At the the Hubbard-I limit (on PBEsol, with multiplets scaled to measurement) level, Sm16AsS15 [Pmmm] shows an energy of the unoccupied 4f level above the Fermi level of 0.39 eV and a mean lanthanide oxidation state in the Hubbard-I limit of 3.